Simulation summary

β-BiI, +3.6% equibiaxial strain in (100), other strain components zero / r2SCAN+D3(BJ) / conduction-band effective mass: 0.20 m0 [expt.: BiI (C2/m): electron mass = 0.15 m_e (2.6e+18 carriers per cm³, in the basal plane, Shubnikov-de Haas cyclotron mass)]
Si4C3Ge [Pm, monoclinic], (001) biaxial strain, ε = -2% / LDA / calculated band gap Eg: 0.00 eV
cubic Sb2O3 / r2SCAN+D4 / volume per atom: 17.0 Å3/atom [expt.: volume = 17.34 Å³/atom (diffraction)]
HfPd2 [I4/mmm], +2.4% biaxial strain in the (001) plane, other dimensions held / PET-OMAD-S (machine-learned potential) / frequency of the lowest Γ-point optical mode (negative values denote imaginary frequencies): 115.2 cm⁻¹
cryolite-type Na3CrF6 / PBE+U / magnetization M: 0.30 μB per atom
MnFe2Ni3 [C2/m] / MEAM (force field) / volume per atom: 11.6 Å3/atom
RuNiAl2 [P4/mmm], -1% uniaxial strain along [100] / PBEsol / volume per atom: 12.5 Å3/atom
Al2Co [P-3m1, trigonal] / PBEsol / volume per atom: 12.7 Å3/atom
SnGe [Pmma, orthorhombic], [100]–[010] shear strain: +0.75% / PBE (remark: doubtful) / density of states within about 0.2 eV of the Fermi energy: 0.115 states/eV per atom
Be4TiV [F-43m], +0.8% biaxial strain in the (110) plane / CHGNet 0.3.0 (machine-learned potential) / volume per atom: 10.4 Å3/atom
MoS2, 2D sheet, uniaxially strained by +2% along a shortest lattice vector, transverse dimensions unchanged / PET-OMAD-S (machine-learned potential) / energy difference ΔE with respect to the unstrained lattice: 4.342 meV/atom / uniaxial stress (tension positive): 2.438 N/m
Zn3SeTe2 [P3m1, trigonal] / Stillinger-Weber (force field) / bulk modulus B: 67 GPa
TaNb2N3 [R32, rhombohedral], (0001) biaxial strain, ε = -2% / PET-MAD-S 1.6 (machine-learned potential) (remark: without LO-TO splitting) / highest phonon wavenumber at q = 0 (without LO–TO splitting): 610 cm⁻¹
ScGaGeSiO7 [P1, triclinic] / HSE06 / calculated smallest direct gap: 5.833 eV
Sc2InGaSe6 [R3] / r2SCAN / volume per atom: 24.2 Å3/atom
NbZrC [P3m1, trigonal] / SevenNet-l3i5 (machine-learned potential) / bulk modulus B: 150 GPa
LuTaO4 [P2/c, monoclinic] / mBJ / calculated smallest direct gap: 5.690 eV
Sc2Os2O7 [Fd-3m, cubic] / SevenNet-0 (machine-learned potential) / VRH shear modulus G: 71.21 GPa / isotropic Young's modulus in the Voigt–Reuss–Hill (VRH) scheme: 191.6 GPa / elastic constant C11: 311.8 GPa / elastic constant C12: 154.0 GPa / elastic constant C44: 66.49 GPa / Poisson's ratio νH in the Hill approximation: 0.345
Ge-IV / Tersoff (force field) / total energy per atom referenced to the hexagonal diamond (lonsdaleite) phase: 262.9 meV/atom
TaMoS2Te2 [P3m1, trigonal] / LDA / formation energy from the elements: -0.70 eV/atom
BN [P-6m2, hexagonal] / LDA / volume per atom: 8.5 Å3/atom [expt.: BN (F-43m): volume = 5.91 Å³/atom (diffraction)]
GaAlAs2 [P3m1] / PBE0 / calculated smallest direct gap: 1.968 eV
SnWSeTe3 [P3m1, trigonal], 1 GPa / LDA / calculated band gap Eg: 0.00 eV
MoSnPt2S8 [C2/m] / PBEsol / magnetization M: 0.12 μB per atom